Simulation summary

| Compound | Symmetry | System | Method | Result | measured |
|---|---|---|---|---|---|
| indium gallium aluminum nitride InGaAlN3 | P3m1 | +2.25% (0001) biaxial strain | DFT-PBEsol | volume 12.8 Å³ per atom | - |
| cubic perovskite ScRh3B | - | - | DFT-r2SCAN | lattice constant a 4.096 Å; density 8.806 g/cm³; mean distance to the nearest neighbour 2.218 Å | a = 4.078 Å (diffraction) |
| Ru3Rh2Al5 intermetallic | P4/mmm | +1% (100) biaxial strain | SevenNet-0 (machine-learned potential) | volume 13.7 Å³ per atom | - |
| Ni6MnS8 | Fm-3m | - | DFT-r2SCAN | density of states within about 0.4 eV of the Fermi level 0.582 states/eV per atom; spin polarisation near the Fermi level -4.82 %; largest spin moment on one atom 2.969 μB | - |
| zinc tin sulfide ZnSnS3 | R3c | - | LAK | calculated band gap 1.18 eV | - |
| Sr2Ge2As3Cl3 | Cm | keeping the Sr2Sn2As3Cl3 lattice | DFT-PBE | calculated band gap 0.23 eV | - |
| bütschliite K2CaC2O6 | - | +1.5% (0001) biaxial strain | PBEsol+D3 | mean electron effective mass 1.21 electron masses | - |
| barium calcium titanium oxide BaCaTi2O6 | Cmcm | - | LAK | calculated smallest direct gap 2.414 eV | - |